{"formula": "LuAlGeO5", "sg": "Pbam, #55", "xc": "r²SCAN", "mean atomic volume [Å3/atom]": 10.3}
{"formula": "SnO2", "sg": "I4/m, #87", "measured": "SnO2 (P42/mnm): volume = 11.92 Å³/atom (diffraction)", "xc": "r2SCAN+rVV10", "mean atomic volume [Å3/atom]": 14.9}
{"formula": "Ag2Ti2O2(AsO4)(PO4)", "sg": "Pna21", "xc": "r2SCAN+rVV10", "mean atomic volume [Å3/atom]": 13.1}
{"formula": "MnGeN2", "sg": "I-42d, #122", "xc": "r²SCAN", "mean atomic volume [Å3/atom]": 11.7}
{"formula": "Ca4(O2)F6", "sg": "Cmmm, #65", "xc": "r2SCAN+rVV10", "mean atomic volume [Å3/atom]": 13.1}
{"formula": "Ta2FeCoSnSb", "sg": "R3m", "xc": "r2SCAN+rVV10", "mean atomic volume [Å3/atom]": 17.1}
{"formula": "AgAlSe2", "sg": "P2_13, #198", "measured": "AgAlSe2 (I-42d): volume = 23.83 Å³/atom (diffraction)", "xc": "r2SCAN+rVV10", "mean atomic volume [Å3/atom]": 24.4}
{"formula": "HfW2O8", "sg": "C2/c, #15", "xc": "r²SCAN", "mean atomic volume [Å3/atom]": 15.8}
{"formula": "Sc2TiN3", "sg": "Immm, #71", "xc": "GGA-PBEsol", "mean atomic volume [Å3/atom]": 10.4}
{"formula": "NaMo6S8", "sg": "R-3, #148", "xc": "r²SCAN", "mean atomic volume [Å3/atom]": 18.6}
{"formula": "Cd2GaF7", "sg": "Pnma, #62", "xc": "r²SCAN", "mean atomic volume [Å3/atom]": 13.0}
{"formula": "WMo3S8", "sg": "Pmmn", "xc": "HSE06+D3", "mean atomic volume [Å3/atom]": 16.7}
{"formula": "KInSnP2", "sg": "R3m, #160", "xc": "r²SCAN", "mean atomic volume [Å3/atom]": 28.6}
{"formula": "In3GeO6", "sg": "Ia-3", "xc": "r2SCAN+rVV10", "mean atomic volume [Å3/atom]": 12.4}
{"formula": "Mg2HgPo3", "sg": "Fdd2, #43", "xc": "r²SCAN", "mean atomic volume [Å3/atom]": 37.6}
{"formula": "Ga3Al3O8", "sg": "Cm, #8", "xc": "r²SCAN", "mean atomic volume [Å3/atom]": 10.9}
{"formula": "GeTe2", "sg": "P-3m1", "xc": "GGA-PBEsol", "mean atomic volume [Å3/atom]": 26.7}
{"formula": "ThTl3", "sg": "Pm-3m, #221", "xc": "r²SCAN", "mean atomic volume [Å3/atom]": 27.7}
{"formula": "BaBiCuTe3", "sg": "Pnma", "xc": "HSE", "mean atomic volume [Å3/atom]": 32.6}
{"formula": "LiCu2InS4", "sg": "I-4", "xc": "r2SCAN+rVV10", "mean atomic volume [Å3/atom]": 19.6}
{"formula": "Cu2ZnGeTe4", "sg": "Pc", "xc": "r2SCAN+rVV10", "mean atomic volume [Å3/atom]": 26.7}
{"formula": "Rb2GeCl6", "sg": "Fm-3m", "xc": "r2SCAN+rVV10", "mean atomic volume [Å3/atom]": 26.3}
{"formula": "LaPtSb3", "sg": "Pbcm, #57", "xc": "r²SCAN", "mean atomic volume [Å3/atom]": 26.5}
{"formula": "Tl3ZrSnSe4I", "sg": "P2_1, #4", "xc": "r2SCAN+rVV10", "mean atomic volume [Å3/atom]": 30.5}